SevenNet-l3i5 (machine-learned potential) predicts that Cd3BN3 (P4/mmm, #123) has an average volume per atom of 14 Å³ per atom.

HSE06+D3 predicts that alpha-WCl6 (pressure: 1.5 GPa) has an average volume per atom of 25 Å³ per atom. Experiment gives WCl6 (R-3) at ambient pressure a volume of 25.50 Å³/atom (diffraction).

rev-vdW-DF2 gives TiHfSn2S8 (P2/m) an average volume per atom of 22 Å³ per atom.

DFT (r2SCAN) gives MgCdZn2S4 (R3m, #160) ((0001) plane strained biaxially by +0.75%) an average volume per atom of 22 Å³ per atom.

DFT (r2SCAN) gives Hf2NbGe2 (P4/mbm, #127) an average volume per atom of 18 Å³ per atom.

HSE06+D3 gives CH8AsN3O4 (P21/c, #14) (pressure: 4 GPa) an average volume per atom of 8 Å³ per atom. In the lab, CH8AsN3O4 (P21/c) at ambient pressure shows a volume of 9.58 Å³/atom (295 K, diffraction).

HSEsol+SOC gives CaLaIrZn (Amm2, #38) (uniaxial strain ∥ [001]: -1.5%) an average volume per atom of 24 Å³ per atom.

SevenNet-0 (machine-learned potential) predicts that ZrRuFeSi (F-43m, #216) has an average volume per atom of 14 Å³ per atom.

DFT (LDA) predicts that CdZnTe2 (P4/mmm, #123) has an average volume per atom of 24 Å³ per atom.

PET-MAD-S 1.6 (machine-learned potential) gives RbIBr6 (R-3m, #166) an average volume per atom of 39 Å³ per atom.

hybrid DFT (HSE06) gives LaRuSn (P4/nmm, #129) an average volume per atom of 25 Å³ per atom.

r²SCAN+rVV10 predicts that Al3B5N5As3 (P3m1, #156) has an average volume per atom of 11 Å³ per atom.